At the DFT (r2SCAN) level, the Rh3ZrGe2(10-10) surface in P63/mmc, hexagonal (film 11.0 angstroms in thickness) shows a work function of 4.61 eV.

At the DFT-LDA level, a Ge_Si (q = 0) center (next to 3 Ge and 1 Sn) in Si2GeSn in P1, triclinic (calculated in a cell of 32 atoms) shows a theoretical energy of the lowest unoccupied state relative to the highest occupied state of 0.000 eV.

According to DFT (r2SCAN), CuInTe2 in I-42d has a theoretical widest DOS gap near the Fermi level E_F of 0.431 eV and a theoretical energy of the lowest unoccupied state relative to the highest occupied state of 0.431 eV. Experimentally, it has a band gap of 1.0 eV.

At the DFT (r2SCAN) level, a neutral As vacancy (site 1 of 7) in In4Ga2AlAs7 in Cm (42-atom cell) (remark: doubtful: the moment doesn't fit the electron count, so bands are partly filled on this k-mesh) shows a net spin magnetic moment per cell of 0.875 μ_B and a largest on-site spin moment of 0.094 μ_B.

According to hybrid DFT (HSE06), the CrBO4(100) surface in I-4, tetragonal (film 4.6 angstroms in thickness) has an electron affinity of 5.92 eV.

According to hybrid DFT (HSE06), RuIr5 in P4/mmm has a theoretical bandgap of 0.00 eV.

According to hybrid DFT (HSE06), Ni substituting for Cu in Cu2In2Sb in C2/m (1 in 12) has a substitution energy E_sub of -0.33 eV.

According to r²SCAN+rVV10, a sheet of 1T'-WTe2 in P21/m (3 layers) has a DOS within ~0.2 eV of E_F of 0.153 states/eV per atom.

At the DFT (r2SCAN) level, Fe2Y2CSi2 in C2/m, monoclinic shows a DOS within ~0.4 eV of E_F of 0.439 states/eV per atom.

At the hybrid DFT (HSE06) level, the Cu2Co(11-20) surface in P-6m2, hexagonal (film 6.2 angstroms in thickness) shows a DOS within ~0.2 eV of E_F of 0.284 states/eV per atom, a DOS spin polarization near E_F of -25.80 % and a largest on-site spin moment of 2.081 μ_B.

According to DFT (r2SCAN), a Cu_i (q = 0) center in copper(III) fluoride in Im-3, cubic (calculated in a cell of 32 atoms) has a DOS within ~0.4 eV of E_F of 0.438 states/eV per atom.

At the TM level, an O_F center (2-fold site) in Zn2SiF8 in C2/m, monoclinic (1 of 24 replaced) shows a net spin magnetic moment per cell of 1.001 μ_B and a largest on-site spin moment of 0.692 μ_B.

According to DFT-LDA, the (010) surface of RbCdGeAs2 in P-1 (15.6 Å film) has an electron affinity of 3.14 eV.

At the r²SCAN+D3(BJ)-ATM level, the (11-20) surface of NaYSSe in R3m (8.0 Å film) shows an electron affinity of 2.53 eV.

According to hybrid DFT (HSE06), an Al_Si center (site 4 of 7) in SnSi7 in Pmm2, orthorhombic (1 of 28 replaced) has a theoretical widest DOS gap near the Fermi level E_F of 0.214 eV and a theoretical energy of the lowest unoccupied state relative to the highest occupied state of 0.000 eV.

At the r²SCAN+D3(BJ)+SOC level, NbHf2Se2Te4 in P3m1, trigonal shows a DOS within ~0.4 eV of E_F of 0.345 states/eV per atom.

At the DFT (PBEsol) level, a Cr_Bi center in rhombohedral bismuth ferrite in R3c, rhombohedral (1 of 8 replaced) shows a substitution energy E_sub of -0.35 eV.

According to HSE03, the Sc5GeSe5(100) surface in C2/m, monoclinic (film 17.1 angstroms in thickness) has a work function of 3.62 eV.

According to hybrid DFT (HSE06), the NbTi3(010) surface in Amm2, orthorhombic (film 9.5 angstroms in thickness) has a DOS within ~0.2 eV of E_F of 0.681 states/eV per atom.

At the hybrid DFT (HSE06) level, Sn substituting for Mn (next to 3 F and 3 S) in LiMn3S4F2 in P-3m1 (1 in 9) (remark: doubtful: it includes the strain energy of another functional's geometry) shows a substitution energy E_sub of 0.96 eV.

According to hybrid DFT (HSE06), ZnHg2In3P3S3 in Cm has an excess enthalpy over a mechanical mixture of R3m HgInPS and R3m ZnInPS of -3.944 meV per atom.

At the DFT (r2SCAN) level, a Cl_Te center in Pb3SeTe2 in Immm, orthorhombic (with 25% chlorine) shows an a-axis length of 4.541 Å, a lattice parameter b of 6.392 Å, a lattice parameter c of 13.47 Å, a ⟨d_NN⟩ (dopant site, 6-fold coordination) of 3.243 Å and a per-atom volume change ΔV/V_0 of -1.640 %.

At the hybrid DFT (HSE06) level, the (100) surface of PbSn4Se5 in C2/m (18.3 Å film) (remark: doubtful: the cells may differ in a second way, such as a distortion that only some of them made, so their differences needn't come from the stated change) shows a theoretical minimum direct band gap of 0.414 eV.

According to r²SCAN+rVV10, WSi3O8 in Immm, orthorhombic (remark: doubtful: it includes the strain energy of another functional's geometry) has an excess enthalpy over a mechanical mixture of P42/mnm SiO2 and P42/mnm WO2 of 200.4 meV per atom.

At the MACE-MPA-0 (machine-learned potential) level, ScIn3GaN5 in Imm2 shows a K_0 of 114 GPa.

At the hybrid DFT (HSE06) level, the Al3NiCo2(110) surface in P4/mmm, tetragonal (film 8.0 angstroms in thickness) shows a work function of 4.68 eV.

At the DFT (PBEsol) level, CoFe6Mn in I4/mmm, tetragonal shows an a-axis length of 5.570 Å and a lattice parameter c of 5.602 Å.

According to DFT (r2SCAN), the (11-20) surface of AuCu2Sn3 in R-3 (10.9 Å film) has a DOS within ~0.2 eV of E_F of 0.380 states/eV per atom.

At the hybrid DFT (HSE06) level, a Ge_Al center in AlCd2AgS4 in I-42m, tetragonal (1 of 4 replaced) (remark: doubtful: it includes the strain energy of another functional's geometry) shows a substitution energy E_sub of 3.45 eV.

According to HSE12s, a Cu_i (q = 0) center in Sn3VS8 in R-3m, rhombohedral (calculated in a cell of 24 atoms) has a net spin magnetic moment per cell of 3.008 μ_B and a largest on-site spin moment of 1.829 μ_B.

According to SevenNet-l3i5 (machine-learned potential), the CuPt2(100) surface in Cmcm, orthorhombic (film 3.8 angstroms in thickness) has a surface formation energy of 1.61 J/m².

At the DFT (r2SCAN) level, Bi2Sb2AsP3 in Cm, monoclinic shows an E_f of 0.07 eV atom⁻¹.